With BLYP, we obtain for ZnCuIn4O8 [F-43m, #216] a net magnetization of 0.1 μB/atom. Calculations on Fe3In2 [R-3m, #166] (+1% isotropic strain within the (0001) plane) with DFT (PBEsol) yield a computed band gap Eg of 0.0 eV. Calculations on MgTiO3 [I4/mcm] (at 6 GPa) with rigid-ion Morse (force field) yield a volume of 10 A^3/atom. As measured, MgTiO3 (R-3) at ambient pressure has a volume of 10.25 Å³/atom (diffraction). With r2SCAN+D3(BJ), we obtain for SiPCl [P1, #1] (uniaxially strained by -1.6% along [001]) a longest Si–neighbour distance in the first coordination sphere of 2.130 Å and an average Poisson strain of 0.253 %. With DFT (PBEsol), we obtain for BC2As [Pmm2] (+2% biaxial strain in the (100) plane, other dimensions held) (remark: without LO-TO splitting) a highest Γ-point phonon frequency of 907 1/cm. With SCAN, we obtain for Re3C [Cmcm, #63] (remark: doubtful: it includes the strain energy of another functional's geometry) a formation enthalpy of 0.2 eV/atom. Calculations on YScInN3 [I4mm] with r2SCAN+rVV10 yield a volume of 13 A^3/atom. Calculations on Li8HfO6 [R-3, #148] (+3% isotropic strain within the (0001) plane) with DFT (PBEsol) yield a strain component in the direction normal to (0001) of -1.731 %. With DFT (PBEsol), we obtain for a 2D sheet of ordered Bi2S1.5Te1.5 (biaxially strained in plane by +0.8%) a computed smallest valence-to-conduction band gap at the same k-point of 0.697 eV. With HSE06 hybrid DFT, we obtain for a 2D sheet of HfS2 (εyy = +3%, other strain components zero, y in-plane and ⊥ shortest lattice vector) an electron affinity χ of 4.8 eV. With DFT (PBE), we obtain for a 2D sheet of HfSTe (biaxially strained in plane by +2%) an E_strained − E_unstrained of 6.336 meV atom⁻¹ and a mean in-plane 2D stress (positive = tensile) of 1.273 N/m. Calculations on K2CdZnAs2 [P-6m2, #187] with r2SCAN0 yield a computed smallest valence-to-conduction band gap at the same k-point of 1.339 eV. Calculations on MoSnS3Se [P3m1, #156] (constrained to the MoReS3Se lattice) with vdW-DF-C09 yield an average DOS within approximately ±0.4 eV of the Fermi level of 0.281 states/eV per atom. With DFT (PBE), we obtain for ordered W0.5Mo0.5O3 [P4/mmm, #123] a lattice parameter along the a axis of 3.822 Å, a cell length c of 7.644 Å, a volumetric mass density of 5.589 g/cm3 and an average nearest-neighbour interatomic distance of 1.910 Å. Calculations on InAlSb2 [P-4m2] with DFT-LDA yield a volume of 31 A^3/atom. With SevenNet-0 (machine-learned potential), we obtain for ordered Sc0.5In0.5N [P4/mmm, #123] (at a pressure of 6 GPa) a VRH shear modulus G of 96.94 GPa, a Young's modulus (Voigt–Reuss–Hill average) of 251.5 GPa, a stiffness matrix element C11 of 341.7 GPa, a stiffness matrix element C12 of 120.8 GPa, a stiffness matrix element C13 of 149.3 GPa and a stiffness matrix element C33 of 336.9 GPa. Calculations on RuRhCo2 [P3m1, #156] (-1.5% isotropic strain within the (0001) plane) with DFT-LDA yield a volume of 12 A^3/atom. Calculations on rock salt ZrN with r2SCAN meta-GGA yield a bulk modulus B of 264 GPa. In experiments on it, the bulk modulus is 248 GPa. With PBE+D3(BJ), we obtain for TiW2MoS8 [P3m1, #156] a volume of 18 A^3/atom. Calculations on CaMgAsI [Pmm2, #25] with HSE06@PBE yield a computed band gap Eg of 1.8 eV. Calculations on In3PAsBi [Pm, #6] (+0.8% isotropic strain within the (001) plane) with SevenNet-0 (machine-learned potential) yield an E_strained − E_unstrained of 0.690 meV atom⁻¹ and a mean in-plane stress σ∥ (positive = tensile) of 0.437 GPa. With DFT (PBE), we obtain for MgCuF3 [P2/m, #10] an electron effective mass m* of 0.96 m_e. With r2SCAN meta-GGA, we obtain for ordered Al0.75In0.25N [I4/mmm, #139] (uniaxially strained by +1.2% along [001]) (remark: doubtful) a harmonic mean of the directional hole effective masses of 0.463 m_e. Calculations on Nb2CN [Pmm2, #25] (+2% isotropic strain within the (100) plane) with BLYP yield a volume of 12 A^3/atom. With SevenNet-l3i5 (machine-learned potential), we obtain for Ti3MoCo8 [R3m, #160] a stiffness matrix element C44 of 71.38 GPa, a νH of 0.335, a polycrystalline longitudinal sound velocity of 6.261 km s⁻¹, a transverse sound velocity vt of the polycrystalline aggregate of 3.116 km s⁻¹ and an elastic Debye temperature θD of 452.0 K. Calculations on Si3As4 [I-43d] with DFT (PBEsol) yield a volume of 20 A^3/atom. Calculations on t-Se (at a pressure of 0.5 GPa) with r2SCAN+D3(BJ) yield a volume of 26 A^3/atom. In the lab, Se (P3121) at ambient pressure shows a volume of 27.26 Å³/atom (diffraction). Calculations on Ba2CrNiO6 [P4/mmm, #123] with DFT (PBEsol) (remark: doubtful: it includes the strain energy of another functional's geometry) yield a formation enthalpy of -2.0 eV/atom. Calculations on In4TeSe2S [P3m1, #156] with PBE+D3(BJ) yield a formation enthalpy of -0.4 eV/atom. Calculations on MnCo2 [P-3m1, #164] with DFT (PBE) yield a density of states at the Fermi level of 1.664 states/eV per atom and an average band velocity magnitude at EF of 2.747 10⁵ m/s. Calculations on ordered WSe1.5Te0.5 [P3m1, #156] with HSE06 hybrid DFT yield a computed smallest valence-to-conduction band gap at the same k-point of 1.611 eV. Calculations on KLiBi2O6 [R32, #155] (at a pressure of 3 GPa) with PET-OMAD-S (machine-learned potential) yield a volume of 13 A^3/atom.